When Ac2CoO6Ti [Fm-3m] is calculated with r²SCAN+U, the volume is 13 A^3/atom.

When La5Re2N9 [I4/mmm] is calculated with r²SCAN, the volume is 15 A^3/atom.

We ran a learned potential, harmonic, on a structure that the potential relaxed and DFT didn't on Cl6KMgY [P312] and found that its frequency of the softest zone-centre optic mode with a machine-learning interatomic potential (negative when imaginary) is -31 cm⁻¹, its highest Γ-point phonon frequency without LO-TO splitting (machine-learning potential) is 287 cm⁻¹, its lowest cell-doubling zone-boundary phonon frequency (MLIP, imaginary modes shown as negative) is -13 cm⁻¹, its largest imaginary phonon frequency from a machine-learning potential (given as negative, 0 if none) is -31 cm⁻¹ and its highest phonon wavenumber calculated with a machine-learning force field is 329 cm⁻¹.

We ran r²SCAN+rVV10 on EuCuSb [P63/mmc] and found that its E_f is -0.8 eV atom⁻¹.

When MgF2·5H2O [P-1] is calculated with DD-r²SCANH, the excess of the smallest direct bandgap over the fundamental bandgap at the DD-r2SCANH level is 0.07 eV.

We ran GGA-PBE on TbAuCd [P-62m] and found that its volume is 23 A^3/atom.

When Sr2CoWO6 [P21/c] is calculated with r²SCAN+U, the G-modulus is 65 GPa and the Young's modulus (Y) is 170 GPa.

Experimentally, MoN (hexagonal) has a density of 9.2 g/cm³ (298 K). We ran r²SCAN on MoN [I41md] and found that its crystallographic density D_x is 9.08 g/cm^3, its cohesive energy per atom is 5.65 eV atom⁻¹ and its D(E_F) is 0.393 per eV per atom.

When SnGe2As2 [P-3m1] is calculated with r²SCAN, the E_f is 0.0 eV atom⁻¹.

Measurements on AlAu4 (cubic, P4132) find a density of 16.2 g/cm³. We ran GGA-PBE on AlAu4 [I4/m] and found that its crystallographic density D_x is 15.62 g/cm^3, its energy above the convex hull of competing phases is 38 meV per atom, its cohesive energy per atom is 3.30 eV atom⁻¹ and its D(E_F) is 0.29 per eV per atom.

We ran r²SCAN on AlHPbSr [P3m1] and found that its calculated band gap is 0.7 eV.

When B2CaH8 [P3121] is calculated with HSE, the net magnetic moment μ is 0.0 Bohr magnetons per atom.

We ran r²SCAN on F9Hg4 [R-3m] and found that its crystallographic density D_x is 8.94 g/cm^3, its energy above the convex hull of competing phases is 62 meV per atom and its cohesive energy per atom is 2.20 eV atom⁻¹.

Experiment gives LiSi2N3 (Cmc21) an optical gap of 6.4 eV (the energy of exciton creation, at an unstated temperature, by diffuse reflectance). When LiSi2N3 [Cmc21] is calculated with DD-r²SCANH, the calculated band gap is 7.6 eV.

We ran GGA-PBE on Ba3ClF5 [Amm2] and found that its net magnetic moment μ is 0.0 Bohr magnetons per atom.

When Ca5Mn3O24Tc8 [R3] is calculated with r²SCAN, the G-modulus is 77 GPa and the Young's modulus (Y) is 203 GPa.